rhombohedral Sr<sub>2</sub>STe [R-3m], fixed Ca<sub>2</sub>STe cell / hybrid DFT (HSE06) / computed lowest direct bandgap 2.726 eV
rocksalt NaBr, shear strain of +1.12% between the [110] and [001] directions / TM / computed lowest direct bandgap 4.524 eV [experiment: unstrained NaBr (Fm-3m): optical gap 6.7 eV (lowest absorption peak)]
bixbyite In<sub>2</sub>O<sub>3</sub>, biaxial ε<sub>∥</sub> = -1.5%, (111) plane / DFT (r2SCAN) / computed lowest direct bandgap 1.733 eV [experiment: unstrained In2O3 (cubic bixbyite, Ia-3): band gap 2.7 eV (single crystal, photoemission)]
tetragonal SnZn<sub>2</sub>O<sub>4</sub> [I-42m] / DFT (LDA) / computed lowest direct bandgap 1.008 eV
In2B2AsP3 [Pm] / DFT (r2SCAN) / computed lowest direct bandgap 0.384 eV
tetragonal WBaO<sub>4</sub>, biaxial ε<sub>∥</sub> = -2%, (001) plane / SCAN / computed lowest direct bandgap 5.289 eV
monoclinic GaIn<sub>3</sub>P<sub>3</sub>As [Cm], biaxial ε<sub>∥</sub> = -2.4%, (001) plane / evGW@r2SCAN / computed lowest direct bandgap 1.259 eV
chalcopyrite CdSiSb<sub>2</sub> / DFT (r2SCAN) / computed lowest direct bandgap 0.567 eV
trigonal AlIn<sub>2</sub>N<sub>3</sub> [P-3m1], biaxial ε<sub>∥</sub> = +1.6%, (0001) plane / GLLB-SC / computed lowest direct bandgap 1.914 eV
2H-barium nickelate / HISS+SOC / computed lowest direct bandgap 3.995 eV
LiBiOSe [P4/nmm], -0.75% biaxial strain in the (001) plane / M06 / computed lowest direct bandgap 3.189 eV
CaNb2O6 [C2/m], on the lattice of SrNb2O6 / hybrid DFT (HSE06) / computed lowest direct bandgap 5.248 eV